Simulation summary

r2SCAN gives the (151) facet of Al5Ti in Cmmm a work function of 4.30 eV. r2SCAN gives W3Ta2Si10 in Cccm a density of 9.59 g/cm³, an energy above competing phases of 51 meV/atom, a cohesive energy of 6.09 eV/atom and a states at Fermi level of 0.15 per eV per atom. When PdHg (P4/mmm) is measured, the volume is 16.91 Å³/atom (diffraction). r2SCAN gives PdHg in P63/mmc a volume of 18.2 Å³/atom. self-consistent phonons (a learned potential corrected by r²SCAN, on DFT's structure as the potential relaxed it when warm) gives TiTlS2 in P63/mmc (temperature: 300) a lowest static frequency in the superlattice at 300 K by SCPH in a potential corrected to r2SCAN of -18 cm⁻¹, a static frequency of the softest mode that doubles the cell at 300 K by SCPH in a potential corrected to r2SCAN of -14 cm⁻¹, a static frequency of the lowest optical mode at Γ at 300 K by SCPH in a potential corrected to r2SCAN of -18 cm⁻¹, an anharmonicity σ, with zero-point motion, at 300 K by SCPH in a potential corrected to r2SCAN of 0.28 and an anharmonicity σ, without zero-point motion, at 300 K by SCPH in a potential corrected to r2SCAN of 0.28.